DFT results

Formula & Symmetry & System & Functional & Computed band gap [eV] & experimental value \\
\hline
Mo$_4$NbTi & F$\bar{4}$3m & - & SCAN & 0.00 & - \\
ordered Ba$_{0.25}$Sr$_{0.75}$O & Pm$\bar{3}$m & (001) biaxial strain, ε$_∥$ = +2%, ε$_⊥$ = 0 & HSE06 & 3.88 & - \\
ilmenite SnZnO$_3$ & - & under biaxial strain of -1.5% in the (0001) plane & HSE06 & 3.51 & unstrained SnZnO3 (R-3): band gap = 3.7 eV (powder, optical absorption) \\
ZnAu$_2$SiS$_4$ & Pmn2$_1$ & - & PBEsol & 1.32 & - \\